DFT results

1. MgCdZnSe2S (space group P1), P1 order with 50% unlike pairs: SevenNet-l3i5 (machine-learned potential) mean atomic volume 25.5 Å3/atom
2. tetragonal Mg3AuRh4 (space group I41/amd, No. 141), at a pressure of 2.5 GPa: r2SCAN mean atomic volume 14.7 Å3/atom
3. trigonal TiTlLiF6 (space group P312, No. 149): HSE06 mean atomic volume 16.3 Å3/atom
4. ZrSnSe2S2 (space group P-4), +1.6% biaxial strain in the (110) plane: vdW-DF-C09 mean atomic volume 27.9 Å3/atom
5. tetragonal Fe12Pt3Co (space group P4/mmm, No. 123): EAM (force field) (remark: doubtful: it relaxed to a cell whose proportions differ from the given one's by over 8%) mean atomic volume 11.5 Å3/atom
6. orthorhombic Cu3Ir2Ni (space group Pmmm, No. 47): PBEsol mean atomic volume 12.2 Å3/atom
7. C8H6N2O2S4 (space group P-1), at 1.5 GPa: r2SCAN+D3(BJ) mean atomic volume 11.2 Å3/atom [lab value: C8H6N2O2S4 (P-1) at ambient pressure: volume = 12.81 Å³/atom (298 K, diffraction)]
8. hexagonal SnPt2Y (space group P63/mmc, No. 194): PET-OMat-S (machine-learned potential) mean atomic volume 20.5 Å3/atom
9. LiCuAg3Zn4 (space group Imm2), +1% biaxial strain in the (010) plane: HISS mean atomic volume 15.4 Å3/atom
10. orthorhombic ScLaO2Se (space group Cmcm, No. 63), +3.6% axial strain in the [100] direction: r2SCAN mean atomic volume 18.4 Å3/atom
11. BaTiO3 (space group Amm2): MACE-MPA-0 (machine-learned potential) mean atomic volume 13.5 Å3/atom [lab value: volume = 12.87 Å³/atom (diffraction)]
12. cubic MoNb (space group Pm-3m, No. 221): HSE06 mean atomic volume 16.4 Å3/atom